First-principles data

[SevenNet-0+D3(BJ) (machine-learned potential)] zircon-type LuO4V (I4_1/amd), +1.6% biaxial strain in the (001) plane: volume = 13.1 Å³/atom [measured: unstrained LuO4V (I41/amd): volume 12.80 Å³/atom (298 K, diffraction)]
[DFT (PBEsol)] Mg2O8SnWZn2 (C2/m) (remark: without LO-TO splitting): highest zone-center phonon = 639 cm-1
[DFT-LDA] CaMgS2 (P4/mmm), +2.4% biaxial strain in the (001) plane: theoretical band gap = 2.05 eV
[DFT (r2SCAN)] GePtTi (P-6m2): density of states within about 0.2 eV of the Fermi level = 0.409 states/eV per atom
[DFT (PBEsol)] As2LaNi2 (I4/mmm), +1.5% biaxial strain in the (001) plane, other dimensions held (remark: without LO-TO splitting): highest zone-center phonon = 233 cm-1
[DFT (r2SCAN)] ordered Mg0.25Zn0.75S0.5Te0.5 (C2), +0.8% uniaxial strain along [100]: energy relative to the unstrained cell = 0.281 meV/atom, uniaxial stress, positive in tension = 0.458 GPa
[DFT (PBEsol)] Sr2TaNbO7 (Cm): formation energy = -2.98 eV/atom
[DFT (PBEsol)] HfSc2Zn (P4/mmm): elastic constant C13 = 63.59 GPa, elastic constant C33 = 110.3 GPa, elastic constant C44 = 62.87 GPa, Drude plasma energy (mean over directions) = 2.921 eV, Drude plasma energy (in the basal plane) = 3.193 eV, Drude plasma energy (along c) = 2.281 eV